DFT results

Within DFT-PBE, Pt₄Co₄Ba₃ (Cmcm) is found to have a lattice parameter a of 10.47 Å, a lattice parameter b of 7.863 Å and a c of 11.76 Å. In experiments on Cd2As2O7 (C2/m), a = 6.945, b = 9.037, c = 4.853 Å (X-ray diffraction, on the paper's own axes). Within DFT-PBE, thortveitite-type cadmium pyroarsenate is found to have a lattice parameter a of 7.117 Å, a lattice parameter b of 9.246 Å, a c of 4.956 Å, a mass density of 5.067 g/cc, a mean nearest-neighbour distance of 1.815 Å and a conventional unit cell angle β of 102.0 degrees.